Calculated properties

Task: estimate the r2SCAN+D3(BJ) result for dilithium disulfide (P6_3/mmc).
Answer: calculated direct band gap 1.393 eV

Q: What does DFT-HSE06 give for Al2SSe2 (I4_1md)?
A: The calculated direct band gap is 3.605 eV and the orientationally averaged effective hole mass (harmonic average) is 0.523 m₀.

Q: What does GW (G₀W₀@HSE06) give for FeO4 (I-42m)?
A: The calculated direct band gap is 4.582 eV.

Q: What does M06-HF give for silver(I) dicyanamide (Pnma) (at 4 GPa)?
A: The calculated direct band gap is 10.75 eV.

Task: estimate the DFT-HSE06 result for CsKLaBiSe4 (P2/m).
Answer: calculated direct band gap 2.525 eV and orientationally averaged effective hole mass (harmonic average) 0.714 m₀

Task: estimate the DFT-HSE06 result for ordered RbCuS0.5Te0.5 (Amm2) (+3% uniaxial strain along [010]).
Answer: calculated direct band gap 2.561 eV

Q: What does HSE06+D3 give for carbon dioxide (Pbcn)?
A: The calculated direct band gap is 8.349 eV and the orientationally averaged effective hole mass (harmonic average) is 3.467 m₀.

Q: What does DFT-PBEsol give for ordered In0.25Ga0.75P0.5As0.5 (R3m) (at 8 GPa)?
A: The calculated direct band gap is 0.473 eV.

Q: What does TPSS give for MgO (Pm-3m)?
A: The calculated direct band gap is 3.522 eV.
Experiment gives MgO (cubic, Fm-3m) a band gap of 7.5 eV.

Task: estimate the sX-LDA result for KCuBi2O2Se2 (P-4m2).
Answer: calculated direct band gap 1.593 eV

Q: What does DFT-HSE06 give for CdAlF5 (Immm)?
A: The calculated direct band gap is 7.208 eV and the median photon energy of the optical transitions is 18.01 eV.

Task: estimate the DFT-PBEsol result for Sc4P2SbAsO16 (Immm) (+2.4% uniaxial strain along [010]).
Answer: calculated direct band gap 0.942 eV

Task: estimate the mBJ result for ordered Sn0.75Si0.25SSe (P2/m) (+1.5% biaxial strain in the (100) plane, other dimensions held).
Answer: calculated direct band gap 1.605 eV

Q: What does evGW0@PBEsol give for Rb2AsGeH (P21/m)?
A: The calculated direct band gap is 1.146 eV.

Task: estimate the GW (G₀W₀@PBEsol) result for ordered Ba0.5Sr0.5TiO3 (Cm).
Answer: calculated direct band gap 3.891 eV
When Ba0.5Sr0.5TiO3 (alloy, Pm-3m) is measured, the smallest direct gap is 3.96 eV (film, optical transmittance).

Task: estimate the DFT-HSE06 result for ordered In0.125Ga0.375Al0.5As (C2) (at 1.5 GPa).
Answer: calculated direct band gap 1.743 eV and orientationally averaged effective hole mass (harmonic average) 0.209 m₀

Q: What does HSE06+D3(BJ) give for C8H5ClN4 (P-1) (at 3 GPa) (remark: doubtful: the cell isn't fully relaxed)?
A: The calculated direct band gap is 3.636 eV and the orientationally averaged effective hole mass (harmonic average) is 1.236 m₀.

Q: What does HSE06+D3 give for N (P21) (at 2 GPa)?
A: The calculated direct band gap is 9.204 eV.
Measurements on N2 (Pa-3) find an optical gap of 8.5 eV (film, 6 K, VUV absorption).

Q: What does DFT-HSE06 give for Ca3MgS4 (Cmmm)?
A: The calculated direct band gap is 3.584 eV and the median photon energy of the optical transitions is 7.729 eV.

Q: What does DFT-HSE06 give for ScPb2TaO6 (P4/mmm)?
A: The calculated direct band gap is 3.188 eV.

Q: What does LDA (VWN) give for Sc3YGaN5 (Imm2)?
A: The calculated direct band gap is 0.745 eV.

Q: What does DFT-HSE06 give for SrSc2S4 (I422) (on the lattice of SrAl2S4)?
A: The calculated direct band gap is 2.558 eV, the elastic modulus C11 is 67.68 GPa, the elastic modulus C12 is 17.12 GPa, the elastic modulus C13 is 36.96 GPa, the elastic modulus C33 is 164.8 GPa and the elastic modulus C44 is -26.42 GPa.

Task: estimate the MVS result for RbKCu4Cl4I2 (Pm) (+4.5% biaxial strain in the (100) plane).
Answer: calculated direct band gap 2.788 eV

Q: What does HSE03 give for ordered SnS0.2Se0.6Te0.2 (I4mm) (-1% uniaxial strain along [001]) (remark: doubtful: the gap is so narrow that the bands may be crossed or inverted)?
A: The calculated direct band gap is 0.158 eV.